Calculated properties

Compound; Symmetry; Case; Theory; Result; experimental value
TmHg; Pm-3m; -; r2SCAN; mean atomic volume 24.1 Å³ per atom; volume 23.96 Å³/atom (diffraction)
YFe2Si2; I4/mmm; -; PBEsol; mean atomic volume 14.5 Å³ per atom; -
Fe3Sn7; Im-3m; -; r2SCAN; bulk modulus K 59 GPa; -
Ga3PSe3; Pmn2_1; -; r2SCAN; mean atomic volume 23.8 Å³ per atom; -
TiCd5; Cmmm; -; r2SCAN; net spin moment 0.00 Bohr magnetons per atom; -
Ta2AlC MAX phase; P6_3/mmc; -; r2SCAN; net spin moment 0.00 Bohr magnetons per atom; -
Li2Mg4Zn3; P-3m1; -; r2SCAN; bulk modulus K 48 GPa; -
Ac3Ag3Bi4; I-43d; -; r2SCAN; mean atomic volume 30.2 Å³ per atom; -
TaNbO5; Pnma; -; HSE06; "calculated Eg^dir 3.95 eV; calculated Eg^SOC 3.93 eV"; -
Heusler Co2FeGe; Fm-3m; double counting: fixed, kelvin: 600; r2SCAN+DMFT at 600 K with a fixed double counting, paramagnetic; "paramagnetic DMFT band gap 0.0 eV; max. long-lived local moment mz (DMFT, PM phase) 2.56 Bohr magnetons; maximum DMFT instantaneous local moment √⟨m_z²⟩ 2.76 Bohr magnetons"; -
PdPt7; Fm-3m; (110) surface; r2SCAN; E_surf 1.92 J m-2; -
Cu16In7HfO32; C2; -; r2SCAN+U; "calculated density 7.24 g cm⁻³; formation energy with respect to competing phases 41 meV/atom; total density of states (TDOS) at EF 0.13 per eV per atom"; -